1. lead bismuth vanadium oxide (Pb3BiV3O12) (Cc), on the r2SCAN structure: HSE theoretical smallest direct gap 3.83 eV
2. B2 CoAl (Pm-3m): revPBE unit cell dimension a 2.868 angstrom; vs expt.: a = 2.87 Å (β, cP2)
3. calcium iron oxide (Ca2Fe2O5) (Pnma): GGA-PBEsol K_0 130 GPa
4. barium manganese phosphide (BaMn2P2) (I4/mmm): HSEsol unit cell dimension a 4.049 angstrom, unit cell dimension c 12.985 angstrom; vs expt.: a = 4.037, c = 13.061 Å (diffraction)